{"compound": "AuBr7Cs2", "space_group": "I4/mmm", "method": "HSE06 hybrid DFT", "lattice constant a [Å]": 8.216, "lattice constant c [Å]": 11.75, "density [g/cm³]": 4.281, "mean distance to the nearest neighbour [Å]": 2.807, "shortest distance between two atoms [Å]": 2.444}
{"compound": "Ba4PtAg2", "space_group": "P-1", "method": "r2SCAN meta-GGA", "lattice constant a [Å]": 4.789, "lattice constant b [Å]": 7.052, "lattice constant c [Å]": 8.815}
{"compound": "La3YSc2O9", "space_group": "Cm", "system": "F substituting for O (site 3 of 9), 1 in 27", "method": "r2SCAN meta-GGA", "lattice constant a [Å]": 13.08, "lattice constant b [Å]": 3.893, "lattice constant c [Å]": 9.572, "mean distance from the doped site to its 7 nearest neighbours [Å]": 2.613, "change in volume per atom [%]": 0.078}
{"compound": "FrH5Rb4", "space_group": "Immm", "system": "O-for-H substitution (site 1 of 3), 1 out of 15", "method": "HSE06 hybrid DFT", "lattice constant a [Å]": 4.328, "lattice constant b [Å]": 6.060, "lattice constant c [Å]": 21.71, "mean distance from the doped site to its 6 nearest neighbours [Å]": 3.017, "change in volume per atom [%]": -1.518}
{"compound": "ordered Ba2.5Ca0.5Mg2", "space_group": "P4/mmm", "method": "r2SCAN meta-GGA", "lattice constant a [Å]": 4.341, "lattice constant c [Å]": 23.60}
{"compound": "C3Mg2", "space_group": "C2/m", "system": "W-for-Mg substitution, 1 out of 16", "method": "r2SCAN meta-GGA", "lattice constant a [Å]": 4.758, "lattice constant b [Å]": 4.694, "lattice constant c [Å]": 4.976, "mean distance from the doped site to its 6 nearest neighbours [Å]": 2.295, "change in volume per atom [%]": -0.543}
{"compound": "melilite-type Ge2MnOS6Sr2", "system": "Cl-for-O substitution, 1 out of 4", "method": "r2SCAN meta-GGA", "remark": "not the ground state", "lattice constant a [Å]": 9.662, "lattice constant c [Å]": 6.221, "mean distance from the doped site to its 2 nearest neighbours [Å]": 2.396, "change in volume per atom [%]": 2.526}
{"compound": "SrPtAl3", "space_group": "Fmm2", "method": "r2SCAN meta-GGA", "lattice constant a [Å]": 6.174, "lattice constant b [Å]": 6.175, "lattice constant c [Å]": 10.90, "density [g/cm³]": 5.813, "mean distance to the nearest neighbour [Å]": 2.668, "mean distance from Sr to its 16 nearest neighbours [Å]": 3.413}
{"compound": "Ni8Sc3Sn", "space_group": "Cm", "method": "r2SCAN meta-GGA", "lattice constant a [Å]": 8.384, "lattice constant b [Å]": 4.840, "lattice constant c [Å]": 8.393}
{"compound": "As2In3P", "space_group": "P21", "system": "Sn-for-In substitution (site 2 of 3), 1 out of 12", "method": "r2SCAN meta-GGA", "lattice constant a [Å]": 4.306, "lattice constant b [Å]": 6.992, "lattice constant c [Å]": 11.29, "mean distance from the doped site to its 4 nearest neighbours [Å]": 2.654, "change in volume per atom [%]": 1.076}
{"compound": "AlGeO3", "space_group": "P-31m", "method": "HSE06 hybrid DFT", "lattice constant a [Å]": 4.817, "lattice constant c [Å]": 5.793, "density [g/cm³]": 4.211, "mean distance to the nearest neighbour [Å]": 1.802, "shortest distance between two atoms [Å]": 1.779}
{"compound": "CoFe2Mn2", "space_group": "Fmmm", "method": "DFT (PBEsol)", "lattice constant a [Å]": 2.728, "lattice constant b [Å]": 3.940, "lattice constant c [Å]": 19.88, "density [g/cm³]": 8.720, "mean distance to the nearest neighbour [Å]": 2.396, "shortest distance between two atoms [Å]": 2.396}
{"compound": "BiGaO2S", "space_group": "P4mm", "method": "r2SCAN meta-GGA", "lattice constant a [Å]": 3.786, "lattice constant c [Å]": 5.649}
{"compound": "delta-Al3Pd2", "method": "r2SCAN meta-GGA", "lattice constant a [Å]": 4.211, "lattice constant c [Å]": 5.175, "measured": "a = 4.216, c = 5.166 Å (hexagonal, X-ray diffraction)"}
{"compound": "Mo3NiB3", "space_group": "Cmcm", "system": "Nb substituting for Mo (15-fold site), 1 in 18", "method": "r2SCAN meta-GGA", "lattice constant a [Å]": 3.183, "lattice constant b [Å]": 8.424, "lattice constant c [Å]": 10.74, "mean distance from the doped site to its 15 nearest neighbours [Å]": 2.618, "change in volume per atom [%]": 0.464}
{"compound": "HP2-S2Si", "method": "HSE06 hybrid DFT", "lattice constant a [Å]": 7.441, "lattice constant b [Å]": 7.550, "lattice constant c [Å]": 15.23, "β of the conventional cell [°]": 101.3}
{"compound": "CaNi4Si2", "space_group": "I4/mcm", "method": "r2SCAN meta-GGA", "lattice constant a [Å]": 7.218, "lattice constant c [Å]": 7.166, "density [g/cm³]": 5.890, "mean distance to the nearest neighbour [Å]": 2.417, "shortest distance between two atoms [Å]": 2.327}
{"compound": "tetradymite-type Sb2SeTe2", "method": "rVV10", "lattice constant a [Å]": 4.302, "lattice constant c [Å]": 30.25, "measured": "a = 4.178, c = 29.896 Å (rhombohedral tetradymite, 300 K, hexagonal setting, powder XRD)"}
{"compound": "Cu2C3S3", "space_group": "P-1", "system": "Rh substituting for S (site 1 of 3), 1 in 12", "method": "DFT (PBEsol)", "lattice constant a [Å]": 3.715, "lattice constant b [Å]": 8.512, "lattice constant c [Å]": 8.066, "mean distance from the doped site to its nearest neighbour [Å]": 1.967, "change in volume per atom [%]": -4.209}
{"compound": "CaFe2Ni3", "space_group": "P6/mmm", "system": "Hf-for-Ca substitution, 1 out of 6", "method": "r2SCAN meta-GGA", "lattice constant a [Å]": 5.029, "lattice constant c [Å]": 3.830, "mean distance from the doped site to its 18 nearest neighbours [Å]": 3.028, "change in volume per atom [%]": -1.407}
{"compound": "CaMgAsO4F", "space_group": "C2/c", "system": "Na substituting for Ca, 1 in 4", "method": "HSE06 hybrid DFT", "lattice constant a [Å]": 6.770, "lattice constant b [Å]": 8.975, "lattice constant c [Å]": 7.185, "mean distance from the doped site to its 7 nearest neighbours [Å]": 2.529, "change in volume per atom [%]": 1.292}
{"compound": "Pd5Zn4Zr", "space_group": "P4/mmm", "system": "Hg-for-Zn substitution (site 2 of 2), 1 out of 16", "method": "r2SCAN meta-GGA", "lattice constant a [Å]": 3.042, "lattice constant c [Å]": 16.16, "mean distance from the doped site to its 8 nearest neighbours [Å]": 2.730, "change in volume per atom [%]": 1.391}
{"compound": "N2W", "space_group": "P6422", "method": "r2SCAN meta-GGA", "lattice constant a [Å]": 5.808, "lattice constant c [Å]": 6.393, "density [g/cm³]": 5.652, "mean distance to the nearest neighbour [Å]": 1.843, "shortest distance between two atoms [Å]": 1.843, "measured": "N2W (hexagonal): density 7700 kg/m³"}
{"compound": "CdS", "space_group": "R3m", "system": "Se-for-S substitution (site 3 of 3), 1 out of 12", "method": "r2SCAN meta-GGA", "lattice constant a [Å]": 4.176, "lattice constant c [Å]": 30.59, "mean distance from the doped site to its 4 nearest neighbours [Å]": 2.632, "change in volume per atom [%]": 1.089}